DFT results

cubic Ba2ZrGeO6 in No. 225 by HSE → theoretical electronic band gap 5.70 eV
orthorhombic Sc2Se2Te in No. 71 by HSE → theoretical electronic band gap 1.46 eV
monoclinic HgIn2PbCl4 in No. 12 by HSE → theoretical electronic band gap 1.96 eV
Ba2TiMnSe6 in P-3m1, +2.25% biaxial strain in the (0001) plane, other dimensions held by GGA-PBEsol (remark: not the ground state) → theoretical electronic band gap 0.00 eV
orthorhombic MnPd2PtO6 in No. 65 by OFR2 → theoretical electronic band gap 0.00 eV
orthorhombic B4PAs2Sb in No. 25 by PBEsol+D3(BJ) → theoretical electronic band gap 0.46 eV
orthorhombic Sr4SbCl5 in No. 71 by optB86b-vdW → theoretical electronic band gap 1.28 eV
monoclinic Sn2GeSi in No. 5, -1.2% uniaxial deformation along [100] by LAK → theoretical electronic band gap 0.23 eV
InGaSSe in P3m1, +1.5% biaxial strain in the (0001) plane by r2SCAN+rVV10 → theoretical electronic band gap 0.70 eV
tetragonal Al3BN2P2 in No. 115 by HISS → theoretical electronic band gap 1.49 eV
cubic YPdP in No. 216 by HSE → theoretical electronic band gap 0.99 eV
trigonal CaSc2Te3 in No. 164 by r²SCAN → theoretical electronic band gap 0.00 eV
trigonal RuAu in No. 164 by LDA → theoretical electronic band gap 0.00 eV
monoclinic Zr4Se7S in No. 8 by DD-RSH-CAM → theoretical electronic band gap 1.09 eV
orthorhombic LaPt2Zn2 in No. 69 by AM05 → theoretical electronic band gap 0.00 eV
orthorhombic Si2CSn in No. 42, -1.5% (010) biaxial strain by GGA-PBEsol → theoretical electronic band gap 0.00 eV
rhombohedral PdF3 in No. 167, applied [1-100]–[11-20] shear of +5.4% by GGA-PBEsol → theoretical electronic band gap 0.00 eV
Ga5P4Sb in R3m, at 1.5 GPa by evGW0@r2SCAN (remark: doubtful) → theoretical electronic band gap 0.98 eV
CsRbLi2S2 in P4mm by HSE12 → theoretical electronic band gap 4.04 eV
monoclinic MoW3O12 in No. 6, +1.6% equibiaxial strain in (001), other strain components zero by HSE (remark: doubtful: two programs disagree under PBEsol) → theoretical electronic band gap 2.41 eV
monoclinic SrZrAs2O8 in No. 12, P = 8 GPa by BEEF-vdW → theoretical electronic band gap 3.54 eV
orthorhombic Zn2TaN3 in No. 36 by GAM → theoretical electronic band gap 2.51 eV; vs experimental value: Zn2TaN3 (alloy, P63mc): band gap = 2.4 eV (film, UV-Vis absorption)
tetragonal PbTiO3 in No. 99, +3% equibiaxial strain in (100), other strain components zero by HISS → theoretical electronic band gap 3.80 eV
B2 NiAl by HISS → theoretical electronic band gap 0.00 eV; vs experimental value: band gap = 0 eV (CsCl structure, metallic, no gap)